Computed values

Task: estimate the HISS result for RhAg4 in I4/m (+2.4% uniaxial strain along [001]) (remark: without LO-TO splitting).
Answer: highest optical phonon frequency at Γ 169 1/cm

Task: estimate the MACE-MPA-0+D3(BJ) (machine-learned potential) result for SrAuO₂ in C2/m, no. 12.
Answer: E_form -1.69 eV/atom

Task: estimate the PBEsol+D3(BJ) result for Bi₂S₂Se in R3m, no. 160.
Answer: E_form -0.56 eV/atom

Task: estimate the PBEsol result for Cr₃Bi₂ in R3̄m, no. 166.
Answer: V/N 17.9 Å³ per atom

Q: What does GFN1-xTB (tight binding) give for Al4NPAs2 in P-4m2?
A: The lowest optical-branch frequency at the BZ center (negative for an imaginary mode) is 56.66 1/cm.

Task: estimate the BEEF-vdW result for VW3CN3 in P-6m2.
Answer: density of electronic states g(E) within roughly 0.2 eV on either side of the Fermi level 0.466 states/eV per atom

Q: What does vdW-DF-cx give for W₃Mn in Cmmm, no. 65?
A: The V/N is 14.8 Å³ per atom.

Task: estimate the r2SCAN result for Ta3NbAsBi3 in Cm.
Answer: V/N 21.5 Å³ per atom

Q: What does PBEsol give for TiRu2RhAl2 in Cmmm?
A: The density of electronic states g(E) within roughly 0.2 eV on either side of the Fermi level is 0.415 states/eV per atom, the G_VRH is 112.7 GPa, the isotropic Young's modulus in the Voigt–Reuss–Hill (VRH) scheme is 289.2 GPa, the VRH Poisson's ratio is 0.283, the longitudinal wave velocity of the polycrystalline aggregate is 6.683 km/s and the aggregate shear-wave velocity VS is 3.675 km/s.

Q: What does r2SCAN give for Cr₃VCN in Imm2, no. 44?
A: The calculated band-gap energy is 0.00 eV.

Task: estimate the r2SCAN result for Ag5Cu3 in P4/mmm.
Answer: E_form 0.04 eV/atom

Q: What does PBEsol give for BaNiSn2Ge in I4mm?
A: The lowest optical-branch frequency at the BZ center (negative for an imaginary mode) is 91.76 1/cm, the ρph(300 K) in the ab plane is 20.80 micro-ohm cm, the phonon resistivity ρph parallel to c at T = 300 K is 27.33 micro-ohm cm, the e-ph coupling constant is 0.321 and the 300 K electron mean free path is 9.523 nm.

Task: estimate the HSE06 result for KAu in P6̄m2, no. 187.
Answer: calculated band-gap energy 1.82 eV

Q: What does HSE06+BSE give for CsRb₂Cl₃ in P3̄m1, no. 164?
A: The binding energy of the first direct exciton is 1.117 eV, the excitation energy of the lowest-lying bright excitonic state is 5.051 eV and the index of refraction at 589 nm (excitons included) is 1.702.

Q: What does PBEsol give for TiSi in P4/mmm, no. 123?
A: The V/N is 14.0 Å³ per atom.

Q: What does HISS give for CuHg₂GaSe₄ in I4̄, no. 82?
A: The calculated band-gap energy is 0.94 eV.

Q: What does LDA give for MgY₂Ag in P4/mmm, no. 123?
A: The V/N is 23.5 Å³ per atom.

Q: What does PET-MAD-S 1.6 (machine-learned potential) give for anatase TiO₂?
A: The κl,avg (300 K) is 8.748 W/(m K), the in-plane (⊥ c) lattice thermal conductivity at 300 K is 10.66 W/(m K), the lattice contribution to the c-axis thermal conductivity at 300 K is 4.926 W/(m K) and the Tr(κL)/3 at 300 K with zero isotopic mass variance is 8.772 W/(m K).
In the lab, TiO2 (I41/amd) shows a thermal conductivity of 13.9 W/(m K) (film, 345 nm, in the basal plane, 295 K, beam-offset time-domain thermoreflectance) and a thermal conductivity of 4.3 W/(m K) (film, 345 nm, along c, 295 K, time-domain thermoreflectance). In the lab, TiO2 (anatase, I41/amd) shows a thermal conductivity of 5.7 W/(m K) (300 nm polycrystalline sputtered film, through-thickness, electrical conductivity below 3 S/m, pulsed light heating thermoreflectance).

Q: What does LDA give for ScTeSe in Cm?
A: The V/N is 22.9 Å³ per atom.

Task: estimate the PBEsol result for Ag2CdGeSe2Te2 in Fmm2.
Answer: bulk modulus 51 GPa

Q: What does HSE06 give for MoRuP in P-62m?
A: The V/N is 13.3 Å³ per atom.

Q: What does evGW0@r2SCAN give for TiSi₂C₃ in P3m1, no. 156 (-3% uniaxial deformation along [0001], cell otherwise fixed)?
A: The calculated band-gap energy is 1.77 eV.

Q: What does PBEsol give for K₂ZnZrS₄ in P2/m, no. 10?
A: The E_form is -1.26 eV/atom.

Task: estimate the r2SCAN result for MgIn₂S₄ in P4̄2m, no. 111.
Answer: calculated minimum vertical band gap 2.207 eV